Computed values

With HSE06 fit to orders, Monte Carlo, we obtain for CoPt3O6 (Cmmm) (transition: Néel) a T_N (HSE06, fit to magnetic configurations) of 6 K. Calculations on orthorhombic Mn₂Sr₂O₅ (Pbam) (transition: Néel) with HSE06 fit to orders, Monte Carlo yield a T_N (HSE06, fit to magnetic configurations) of 306 K. In experiments on it, the Néel temperature is 375 K (by neutron diffraction, on a powder). With HSE06 fit to orders, Monte Carlo, we obtain for orthorhombic VMnCuO₄ (Cmcm) (transition: Néel) a T_N (HSE06, fit to magnetic configurations) of 26 K. Measurements on VMnCuO4 (Cmcm) find a Néel temperature of 20 K (for Mn, roughly, of the Mn moments, by magnetic susceptibility and heat capacity). Calculations on trigonal CoAs₂O₆ (P3̄1m) (transition: Néel) with HSE06 fit to orders, Monte Carlo yield a T_N (HSE06, fit to magnetic configurations) of 18 K. In experiments on it, the Néel temperature is 20 K. Calculations on monoclinic RuMgLaSrO₆ (Pc) (transition: Néel) with HSE06 fit to orders, Monte Carlo yield a T_N (HSE06, fit to magnetic configurations) of 20 K. With HSE06 fit to orders, Monte Carlo, we obtain for monoclinic Mn₅O₈ (C2/m) (transition: Néel) a T_N (HSE06, fit to magnetic configurations) of 75 K. In the lab, it shows a Néel temperature of 136 K (roughly). With HSE06 fit to orders, Monte Carlo, we obtain for orthorhombic Cr₂SiO₄ (Fddd) (transition: Néel) a T_N (HSE06, fit to magnetic configurations) of 95 K. Calculations on tetragonal FeO (I4/mmm) with HSE06 fit to orders, Monte Carlo (remark: classical, and 330 K with the quantum factor) yield a T_N (HSE06, fit to magnetic configurations) of 220 K. Experiment gives FeO (wüstite, Fm-3m) a Néel temperature of 198 K (iron-deficient Fe1-xO). Calculations on orthorhombic perovskite VCaO₃ (transition: Néel) with HSE06 fit to orders, Monte Carlo yield a T_N (HSE06, fit to magnetic configurations) of 73 K. With HSE06 fit to orders, Monte Carlo, we obtain for trigonal CoBaO₂ (P3₁21) (transition: Néel) a T_N (HSE06, fit to magnetic configurations) of 167 K. Measurements on it find a Néel temperature of 335 K (by magnetic susceptibility, on a powder). With HSE06 fit to orders, Monte Carlo, we obtain for Ca2FeAlO5 (Ima2) (remark: classical, and 520 K with the quantum factor) a T_N (HSE06, fit to magnetic configurations) of 371 K. Experiment gives Ca2FeAlO5 (Ima2) a Néel temperature of 333 K. Calculations on CuFe2GaTe4 (I-42m) with HSE06 fit to orders, Monte Carlo (remark: classical, and 326 K with the quantum factor) yield a T_N (HSE06, fit to magnetic configurations) of 217 K.